{"formula": "tetragonal CaY4", "sg": "I4/m", "xc": "r2SCAN meta-GGA", "density [g/cm³]": 3.795, "mean distance to the nearest neighbour [Å]": 3.520, "lattice constant a [Å]": 8.122, "lattice constant c [Å]": 5.249, "mean distance from the Ca site to its 12 nearest neighbours [Å]": 3.682}
{"formula": "monoclinic CrPt2Ni2", "sg": "C2/m", "xc": "GGA-PBEsol", "remark": "not the ground state", "density of states within about 0.2 eV of the Fermi level [states/eV per atom]": 1.149, "spin polarisation near the Fermi level [%]": 21.14, "shear modulus (Hill average) [GPa]": 114.7, "Young's modulus (Hill average) [GPa]": 298.0, "largest spin moment on one atom [μB]": 0.787, "Poisson's ratio (Hill average)": 0.298}
{"formula": "trigonal Ba2SrAs2", "sg": "P-3m1", "xc": "DFT-LDA", "hole mass (harmonic mean over directions) [m_e]": 0.265}
{"formula": "cubic Tl2PtF6", "sg": "Fm-3m", "case": "on the lattice of Cs2PtF6", "xc": "GGA-PBEsol", "calculated band gap [eV]": 2.46}
{"formula": "AlSb", "case": "-1% uniaxial strain along [111]", "xc": "PET-OMat-S (machine-learned potential)", "volume [Å³/atom]": 30.0, "observed": "unstrained AlSb (F-43m): volume 28.86 Å³/atom (diffraction)"}
{"formula": "monoclinic Zr2Mo", "sg": "C2/m", "xc": "GGA-PBEsol", "density of states within about 0.2 eV of the Fermi level [states/eV per atom]": 1.315, "mean Fermi velocity [10⁵ m/s]": 3.446, "Drude plasma energy (mean over directions) [eV]": 5.364, "resistivity times mean free path, ρλ (mean over directions) [10⁻¹⁶ Ω m²]": 7.450}
{"formula": "monoclinic LaYMo2N6", "sg": "Pm", "case": "-1.2% uniaxial strain along [001]", "xc": "M06-HF", "calculated smallest direct gap [eV]": 7.976}
{"formula": "tetragonal LuCoSi", "sg": "P4/nmm", "xc": "SOGGA", "formation energy [eV/atom]": -0.84}
{"formula": "cubic LiZrRuP", "sg": "F-43m", "xc": "DD-r²SCANH", "calculated band gap [eV]": 1.70}
{"formula": "tetragonal NbNiCu2", "sg": "P4mm", "case": "on the lattice of MoNiCu2", "xc": "HISS", "calculated band gap [eV]": 0.00}
{"formula": "orthorhombic Mg2Zn2S3Te", "sg": "Amm2", "case": "-3.6% uniaxial strain along [010]", "xc": "GGA-PBEsol", "lowest optical phonon at the zone centre (negative if imaginary) [cm⁻¹]": 40.70}
{"formula": "chalcopyrite AgInSe2", "sg": "I-42d", "case": "+1.5% biaxial strain in the (110) plane", "xc": "HSE06 hybrid DFT", "lowest optical phonon at the zone centre (negative if imaginary) [cm⁻¹]": 32.28}
{"formula": "Rb2VMnF6", "sg": "Fm-3m", "xc": "PBEsol+U", "electron effective mass [m_e]": 0.48}
{"formula": "tetragonal W2RuPt", "sg": "I4/mmm", "xc": "r2SCAN meta-GGA", "resistivity at 300 K [μΩ cm]": 10.1}
{"formula": "NiAs-type MgTe", "case": "+1% biaxial strain in the (0001) plane", "xc": "GW (G0W0 from r²SCAN)", "calculated band gap [eV]": 1.83, "observed": "unstrained MgTe (F-43m): band gap 3.6 eV"}
{"formula": "tetragonal LuHfZr2N", "sg": "P4/mmm", "xc": "GGA-PBEsol", "lowest optical phonon at the zone centre (negative if imaginary) [cm⁻¹]": 114.8}